Crystal; Space group; Theory; Volume per atom [Å3/atom]; measured
SrAlGa3; I-4m2; DFT-PBE; 21.9; -
Al2AsBGa3Sb5; Cm; PET-OMat-S (machine-learned potential); 26.9; -
C4NbSi3; P3m1; MACE-MPA-0 (machine-learned potential); 11.5; -
SSe2Te2Zn5; R3m; SevenNet-0 (machine-learned potential); 25.2; -
MgSiO3 (magnesium metasilicate); C2/m; MACE-MPA-0 (machine-learned potential); 9.4; MgSiO3 (Pbca): volume 10.41 Å³/atom (diffraction)
Bi5Sb3Se3Te3; Cm; DFT (LDA); 30.4; -
Cl8Cs3KPd2; Fmmm; PET-OMAD-S (machine-learned potential); 34.2; -
Bi (bismuth); Im-3m; DFT-PBEsol; 30.0; Bi (R-3m): volume 35.38 Å³/atom (diffraction)